{"formula": "quadruple perovskite NdCu3Ru4O12", "case": "neutral oxygen vacancy defect, O-rich regime", "xc": "DFT (r2SCAN)", "E_form [eV]": 3.62}
{"formula": "KLa2Au4", "sg": "No. 139", "case": "(001) surface plane", "xc": "DFT (r2SCAN)", "work function φ [eV]": 1.19}
{"formula": "Ni3V2O8 (nickel orthovanadate)", "sg": "No. 53", "xc": "r2SCAN+U", "average volume per atom [Å3/atom]": 10.7, "measured": "Ni3V2O8 (Cmce): volume = 10.65 Å³/atom (diffraction)"}
{"formula": "Ni2CuSi", "sg": "No. 139", "case": "(100) surface plane, non-spin-polarized", "xc": "DFT (PBEsol)", "work function φ [eV]": 4.97}
{"formula": "Eu3GaO", "sg": "No. 221", "xc": "DFT (r2SCAN)", "remark": "the magnetic order is undecided", "highest magnetic moment on any atom [μB]": 6.66, "saturation magnetization [T]": 2.07, "magnitude of the spin polarization at the Fermi level [%]": 35, "magnetic energy difference ΔE = E_other − E_FM (lowest-energy other order) [meV per magnetic atom]": 2}
{"formula": "Tl2TiF6", "sg": "No. 164", "case": "(01-12) surface plane", "xc": "r2SCAN+U+rVV10", "surface energy [J/m²]": 0.35}
{"formula": "W2ReSi6", "sg": "No. 69", "xc": "DFT (r2SCAN)", "average volume per atom [Å3/atom]": 13.3}
{"formula": "YAlTe3", "sg": "Cmc21", "xc": "hybrid DFT (HSE06)", "computed band gap [eV]": 1.60}
{"formula": "LuScC", "sg": "No. 12", "xc": "DFT (r2SCAN)", "average volume per atom [Å3/atom]": 19.1}
{"formula": "chalcopyrite lithium gallium diselenide", "xc": "r2SCAN+rVV10", "ΔH_f [eV/atom]": -1.04}
{"formula": "Li5Nb8O16", "sg": "No. 164", "xc": "DFT (r2SCAN)", "average volume per atom [Å3/atom]": 10.8}
{"formula": "Cs3Ta18W12Sn2Sb4", "sg": "No. 12", "xc": "r2SCAN+rVV10", "shear elastic modulus [GPa]": 31, "Young's modulus (Y) [GPa]": 81}
{"formula": "TiCu2Ga7", "sg": "No. 139", "xc": "DFT (r2SCAN)", "ΔH_f [eV/atom]": -0.17}
{"formula": "SiC (carborundum)", "sg": "No. 36", "xc": "a calculation of effective masses (r2SCAN on HSE06's structure, without spin-orbit coupling)", "energy separation between the highest and second-highest valence bands at the VBM k-point [eV]": 0.01}
{"formula": "NaYCrTcO6", "sg": "P21", "xc": "hybrid DFT (HSE06)", "remark": "the magnetic order is undecided", "net magnetization [μ_B/atom]": 0.10}
{"formula": "SbO(AsO4)", "sg": "P4/n", "xc": "hybrid DFT (HSE06)", "computed band gap [eV]": 3.54}
{"formula": "H6Si4O5", "sg": "No. 150", "xc": "r2SCAN+D4", "ΔH_f [eV/atom]": -1.47}
{"formula": "Zr32O9N27", "sg": "No. 156", "case": "(0001) surface plane", "xc": "DFT (r2SCAN)", "surface energy [J/m²]": 0.03}
{"formula": "Cs2MgSiS4", "sg": "No. 15", "xc": "hybrid DFT (HSE06)", "computed smallest valence-to-conduction band separation at the same k-point [eV]": 3.65, "crystallographic density D_x [g/cc]": 3.12, "decomposition energy ΔE_d (compound minus competing phases) [meV atom⁻¹]": 64}
{"formula": "Hf3Zr3Ni2", "sg": "No. 38", "case": "interstitial hydrogen", "xc": "DFT (r2SCAN)", "H binding energy (one added atom) [eV]": 0.88, "V(host + one H atom) − V(host) [Å^3]": 3.3, "change in the cell's net magnetic moment due to a single hydrogen interstitial [μB]": 0.00}
{"formula": "Mg3Ni2", "sg": "No. 65", "xc": "DFT (r2SCAN)", "bulk modulus B [GPa]": 66}
{"formula": "Sn3O4", "sg": "P42/mbc", "xc": "hybrid DFT (HSE06)", "net magnetization [μ_B/atom]": 0.00}
{"formula": "CuCo4Pd2Te12", "sg": "No. 5", "xc": "r2SCAN+rVV10", "average volume per atom [Å3/atom]": 22.6}
{"formula": "HgBeTe2", "sg": "No. 84", "xc": "r2SCAN+rVV10", "average volume per atom [Å3/atom]": 32.3}